How well do first-principles methods describe ScFe6Ge6 (P6/mmm)?

Lattice constant a
- calculated, PBE: 5.044 Å
- measured: 5.082 Å (powder X-ray diffraction)

Volume
- calculated, PET-OMat-S (machine-learned potential): 13.79 Å³/atom
- calculated, PBE: 13.7 Å³/atom
- calculated, r²SCAN: 13.84 Å³/atom
- measured: 13.66 Å³/atom (diffraction)

Lattice constant c
- calculated, PBE: 8.084 Å
- measured: 8.075 Å (powder X-ray diffraction)